Simulation summary

compound, space group, system, functional, remark, result, measured
CdGa2Se3Te, P1, -, r2SCAN+rVV10, -, nearest neighbours (Ga–Se) 2.42 Å; nearest neighbours (Ga–Te) 2.61 Å; nearest neighbours (Cd–Se) 2.65 Å, -
MoNaO5Si, C2/c, -, r2SCAN+U, -, effective density of valence states at 300 K 4.7e+19 per cm³; distance to the next valence band of its spin 0.00 eV; distance to the valence top of the other spin 1.82 eV, -
CrFe2Pt, P4/mmm, -, r2SCAN, -, reflectance (450 nm) 65 %; reflectance (550 nm) 67 %; reflectance (633 nm) 65 %; reflectance (650 nm) 65 %, -
Ba2Cu2S5Th, C2/m, -, r2SCAN + spin-orbit coupling, -, r2SCAN gap with the coupling 1.09 eV, "band gap = 1.86 eV (single crystal, single-crystal optical measurement)"
Cs2NpRb3S6, C2/m, -, r2SCAN+rVV10, -, nearest neighbours (Np–S) 2.49 Å; nearest neighbours (Rb–S) 3.20 Å; nearest neighbours (Cs–S) 3.40 Å, -
C18H20Cl6N2O2Pt, P-1, -, r2SCAN+rVV10, -, energy above hull 150 meV/atom; cohesive energy 4.69 eV/atom; density 2.15 g/cm³; formation energy with spin-orbit coupling -0.306 eV/atom, -
F6HgLi2Zn, R3, -, r2SCAN, -, field gradient Vzz (Zn) 2.03 ×10²¹ V/m²; field gradient's asymmetry (Zn) 0.00; quadrupole coupling size (Zn) 5.98 MHz; highest NQR line (Zn) 1.79 MHz, -
AuGeS, Amm2, -, r2SCAN, -, computed band gap with spin-orbit coupling 0.00 eV, -
Cm2PN4, Pnma, -, r2SCAN, -, formation energy with spin-orbit coupling -1.215 eV/atom; states at Fermi level with spin-orbit coupling 0.33 per eV per atom, -
Ag3La2Zn, Cm, -, r2SCAN, -, volume 23.8 Å³ per atom, -
O8P2PaRb, P-3, -, r2SCAN + spin-orbit coupling, -, valence spin splitting 0.00 meV; valence spin splitting coefficient α 0.00 eV Å; conduction spin splitting 0.00 meV; conduction spin splitting coefficient α 0.00 eV Å, -
BiSb5Sn4, I4/mmm, 121Sb Mössbauer spectrum, r2SCAN+rVV10, -, mean isomer shift against InSb -1.49 mm/s, -
AgPt2Te3, P-3m1, -, r2SCAN, -, states at Fermi level with spin-orbit coupling 0.18 per eV per atom, -
Nb4SiC3, P63/mmc, -, r2SCAN, -, elastic constant (C11) 403 GPa; elastic constant (C12) 179 GPa; elastic constant (C13) 190 GPa; elastic constant (C33) 352 GPa; elastic constant (C44) 203 GPa, -
O20Sn3Ti7, Cmmm, -, r2SCAN, -, density 5.13 g/cm³, -
N2OTi2, P1, -, r2SCAN shifted to the HSE06 gap, -, computed onset above band gap 0.46 eV; onset of direct absorption at 10 per μm 2.92 eV; direct absorption at 589 nm 0.10 per μm; efficiency of an ideal solar cell 0.5 μm thick by direct absorption 12.4 %, -
CrLi2O2, Immm, -, r2SCAN+U, -, nearest neighbours (Li–O) 1.93 Å; nearest neighbours (Cr–O) 2.01 Å, -
As2Ga2K2O7, P-3m1, -, r2SCAN shifted to the HSE06 gap, -, refractive index at long wavelengths 1.69; electronic permittivity 2.85; refractive index at 589 nm 1.71; birefringence at long wavelengths 0.044; birefringence at 589 nm 0.051; Abbe number 36, -
Ag3F12La, R-3c, -, r2SCAN, -, mean electron mass 28.00 electron masses, -
DySe6Tl3Y2, C2/m, -, HSE06, 4f levels left out, computed band gap 1.74 eV, -
CaCd2K2S4, C2/m, -, r2SCAN+rVV10, -, volume 25.6 Å³ per atom, -
CaPSn, P4/nmm, -, r2SCAN+rVV10, -, states at the Fermi level 0.23 per eV per atom, -
inverse spinel In2MgO4, Imma, -, r2SCAN shifted to the HSE06 gap, -, refractive index at 589 nm (along a) 1.95; refractive index at 589 nm (along b) 2.00; refractive index at 589 nm (along c) 1.98, -
NiSeSi, Pca21, -, r2SCAN, -, "electrons per atom (filled shells, Ni 3d) 8.8; band centre from the valence band top (filled shells, Ni 3d) -2.33 eV; electrons per atom (filled shells, Si 3p) 2.6; band centre from the valence band top (filled shells, Si 3p) -3.56 eV; electrons per atom (filled shells, Se 4p) 4.4; band centre from the valence band top (filled shells, Se 4p) -3.79 eV", -